DFT results

Ba2TiSnO6 (P4/mmm, tetragonal), biaxial ε_∥ = +1%, (001) plane by rigid-ion Morse (force field) => cell volume per atom 13.6 A^3/atom
Ti3CrN4 (Pm-3m, cubic) by r²SCAN => heat of formation -1.67 eV per atom
LuYAl2O6 (P4/mmm, tetragonal), at a pressure of 1.5 GPa by GGA-PBEsol => CBM effective mass 0.44 m_0
NbVO4 (Pmn21), +0.75% uniaxial strain along [010] by GGA-PBE => net spin moment 0.33 μB/atom
beta-NaFeO2-type zinc germanium nitride, +4.5% biaxial strain parallel to (001), zero out-of-plane strain by LDA => calculated bandgap 1.50 eV [experiment: ZnGeN2 (Pna21): band gap = 3.4 eV (vapor-liquid-solid grown, photoluminescence)]
SnSi7Ge8 (P-4m2) by PET-OMAD-S (machine-learned potential) => lowest zone-center optical phonon frequency (negative if imaginary) 39.99 1/cm
indium monotelluride, sheet by r²SCAN => IP 5.65 eV
Sc3TiN4 (Pm-3m), +1.5% biaxial strain in the (110) plane, other dimensions held by PET-OMAD-S (machine-learned potential) => energy difference ΔE with respect to the unstrained lattice 8.412 meV/atom, average in-plane normal stress (+ tensile, − compressive) 7.920 GPa
boron phosphide (P-6m2, hexagonal) by rev-vdW-DF2 => lowest zone-center optical phonon frequency (negative if imaginary) 42.74 1/cm
Al2SiO5 (C2/c) by revPBE => calculated E_g (direct) 5.915 eV [experiment: Al2SiO5 (Pnma): band gap = 9.1 eV (single crystal, XPS valence edge plus core-level electron energy loss onset)]
Sn3Ge3N8 (C2), +0.5% uniaxial strain along [100] by r²SCAN => calculated E_g (direct) 1.073 eV
Fe2AsCl, sheet, +1.6% uniaxial strain along a shortest lattice vector, other dimensions held by GGA-PBEsol => average DOS within approximately ±0.2 eV of the Fermi level 0.490 states/eV per atom, spin polarization near E_F 37.95 %, highest spin moment of any atom 2.345 μB, energy difference ΔE with respect to the unstrained lattice 0.951 meV/atom, in-plane uniaxial stress (+ tensile, − compressive) 0.734 N/m
sodium germanate (Cmc2_1, orthorhombic), biaxial ε_∥ = +3%, (001) plane by HSE06@PBE => calculated E_g (direct) 4.981 eV
ScGaSb2 (P3m1, trigonal) by GGA-PBE => reciprocal of the direction-averaged inverse hole effective mass 0.229 m_0
bismuth oxytelluride (R3m, rhombohedral) by MACE-MPA-0 (machine-learned potential) (remark: doubtful: it includes the strain energy of another functional's geometry) => heat of formation -0.77 eV per atom
δ′-niobium mononitride (P6_3/mmc, hexagonal), biaxial ε_∥ = -3%, (10-10) plane by GGA-PBEsol => cell volume per atom 10.0 A^3/atom [experiment: unstrained NbN (P63/mmc): volume = 10.55 Å³/atom (diffraction)]
SnTiC2 (R-3m, rhombohedral) by GGA-PBEsol => average DOS within approximately ±0.2 eV of the Fermi level 0.212 states/eV per atom, Fermi velocity averaged over the Fermi surface 5.123 10⁵ m/s
CaHgH3 (R3c, rhombohedral) by PBE+D3(BJ) => calculated bandgap 0.00 eV
1T-HfSe2 (P-3m1), at 1 GPa by PBE+D3(BJ) (remark: without LO-TO splitting) => ω_max(Γ) 223 1/cm
molybdenum ditelluride, sheet, strained +1.5% along both in-plane axes by GGA-PBE (remark: doubtful) => average DOS within approximately ±0.2 eV of the Fermi level 0.206 states/eV per atom
tin(IV) sulfide, sheet, uniaxial Δa/a_0 = +4%, with a the shortest lattice vector by GGA-PBEsol => nearest-neighbor distance averaged over all atoms 2.542 angstrom, vertical height h between the lowest and highest atoms 2.910 angstrom, minimum first-shell distance around Sn 2.542 angstrom, maximum first-shell Sn–neighbour separation r_max 2.603 angstrom, transverse in-plane strain ε_trans -0.991 %
Al3P2As (P3m1, trigonal) by PBE0 => calculated bandgap 2.77 eV
CaCuO2 (P4/mmm, tetragonal), biaxial ε_∥ = -3%, (100) plane by GGA-PBEsol => average DOS within approximately ±0.2 eV of the Fermi level 0.177 states/eV per atom, Fermi velocity averaged over the Fermi surface 6.604 10⁵ m/s, energy difference ΔE with respect to the unstrained lattice 17.96 meV/atom, average in-plane normal stress (+ tensile, − compressive) -8.553 GPa
BiTaSe4 (P-6m2, hexagonal) by PBE+D3(BJ) => cell volume per atom 24.1 A^3/atom